First-principles data

PBE0@PBE run on B3As2Sb (Cm) finished: calculated widest gap near the Fermi level = 2.140 eV, calculated gap between filled and empty levels = 2.140 eV
r2SCAN+rVV10 run on 3R-indium monoselenide finished: calculated widest gap near the Fermi level = 0.787 eV, calculated gap between filled and empty levels = 0.787 eV; vs measured: band gap 1.26 eV (γ, single crystal, 300 K, direct)
GGA-PBEsol run on defect chalcopyrite CdGa2Se4 (I-4), Au substituting for Cd, 1 in 5 finished: calculated widest gap near the Fermi level = 0.953 eV, calculated gap between filled and empty levels = 0.000 eV; vs measured: undoped CdGa2Se4 (I-4): band gap 2.43 eV
r²SCAN run on LiGe2N3 (Cmc21), In replacing Ge (InGe), 1 out of 12 finished: calculated widest gap near the Fermi level = 2.200 eV, calculated gap between filled and empty levels = 0.746 eV; vs measured: undoped LiGe2N3 (Cmc21): band gap 4.16 eV
r²SCAN run on HfSiC2 (Cmc21), under +1.5% of biaxial strain in the (10-10) plane (on the ordered crystal's own axes) finished: calculated widest gap near the Fermi level = 1.253 eV, calculated gap between filled and empty levels = 1.253 eV
HSE06 run on WSeTe, P replacing Se (PSe) in a sheet, 1 out of 12 finished: calculated widest gap near the Fermi level = 0.890 eV, calculated gap between filled and empty levels = 0.777 eV, net spin moment of the cell = 1 μB, largest spin moment on one atom = 0.196 μB
LDA run on stannite copper zinc germanium selenide (I-42m) finished: calculated widest gap near the Fermi level = 0.255 eV, calculated gap between filled and empty levels = 0.000 eV; vs measured: Cu2ZnGeSe4 (tetragonal): band gap 1.63 eV
GGA-PBE run on Ge3Si3N8 (Pm), neutral N monovacancy (VN) (site 4 of 8), 28-atom simulation cell finished: calculated widest gap near the Fermi level = 0.777 eV, calculated gap between filled and empty levels = 0.000 eV
r²SCAN run on YAgO2 (P63/mmc) finished: calculated widest gap near the Fermi level = 3.026 eV, calculated gap between filled and empty levels = 3.026 eV
HSE06@PBE run on Sn3GeO8 (R-3) finished: calculated widest gap near the Fermi level = 2.543 eV, calculated gap between filled and empty levels = 2.543 eV
HSE06@PBE run on Li2TaNbO6 (Amm2), neutral O monovacancy (VO) (next to 1 Li, 1 Nb and 1 Ta), 30-atom simulation cell finished: calculated widest gap near the Fermi level = 3.178 eV, calculated gap between filled and empty levels = 2.135 eV
HSE06@PBE run on GeSi5N8 (I-4) finished: calculated widest gap near the Fermi level = 5.176 eV, calculated gap between filled and empty levels = 5.176 eV
r²SCAN run on BaMg2Bi2 (P-3m1), As replacing Bi (AsBi), 1 out of 12 finished: calculated widest gap near the Fermi level = 1.084 eV, calculated gap between filled and empty levels = 1.084 eV
r²SCAN run on YNbO4 (P21), neutral Y interstitial, 24-atom cell finished: calculated widest gap near the Fermi level = 1.960 eV, calculated gap between filled and empty levels = 0.138 eV; vs measured: undoped YNbO4 (C2/c): band gap 4.1 eV (powder, absorption edge and luminescence excitation)
PBE0 run on ScTaO4 (scandium tantalate) (C2/c), La replacing Sc (LaSc), 1 out of 4 finished: calculated widest gap near the Fermi level = 6.173 eV, calculated gap between filled and empty levels = 6.173 eV
HSE06 run on Hf2TiVO8 (P2/m) (remark: doubtful) finished: calculated widest gap near the Fermi level = 2.842 eV